trigonal ordered W0.25Mo0.75N (space group P-3m1, #164), ε_[1-100] = +1%, uniaxial / DFT (LDA) / volume per atom: 9.7 Å3/atom
rhombohedral ordered SnS0.5Se0.5 (space group R-3m, #166) / DFT-PBE / volume per atom: 26.4 Å3/atom
rhombohedral CsYF4 (space group R-3m, #166) / DFT-PBEsol / volume per atom: 18.0 Å3/atom
orthorhombic ordered Si1.5Ge0.5Pb (space group F222, #22) / DFT-PBE / volume per atom: 22.5 Å3/atom
rhombohedral As2STe2 (space group R3m, #160) / PBE+D3(BJ) / volume per atom: 24.0 Å3/atom
cubic ordered Ge0.5Sn2.5N4 (space group F-43m, #216), ε_[001] = -3%, uniaxial / DFT (r2SCAN) / volume per atom: 12.5 Å3/atom
orthorhombic Fe3NiP2 (space group Pmc2_1, #26) / DFT-PBE / volume per atom: 11.0 Å3/atom
tetragonal Zr4CrC2N3 (space group I4/mmm, #139) / SevenNet-0 (machine-learned potential) / volume per atom: 12.0 Å3/atom
In2AlP3 (space group P3m1) / DFT (LDA) / volume per atom: 23.0 Å3/atom
fcc elemental antimony (space group Fm-3m, #225) / PET-OMat-S (machine-learned potential) / volume per atom: 27.4 Å3/atom [experimental value: volume 24.49 Å³/atom (diffraction)]
orthorhombic LaBi2 (space group Cmce, #64) / DFT-PBE / volume per atom: 33.6 Å3/atom
rhombohedral ordered Sn0.5Ge0.25Si0.25 (space group R3m, #160) / DFT-PBEsol / volume per atom: 27.7 Å3/atom
anti-CdI2-type ditantalum carbide, (0001) biaxial strain, ε = +1.2% / DFT-PBEsol / volume per atom: 13.9 Å3/atom [experimental value: unstrained Ta2C (P-3m1): volume 13.77 Å³/atom (293 K, diffraction)]
zinc blende gallium(III) antimonide / PW91 / volume per atom: 30.0 Å3/atom
cubic YGa3 (space group Pm-3m, #221) / LDA+U / volume per atom: 18.0 Å3/atom
tetragonal RuCoNiSi6 (space group I4mm, #107), under an applied pressure of 6 GPa / DFT-PBEsol / volume per atom: 13.0 Å3/atom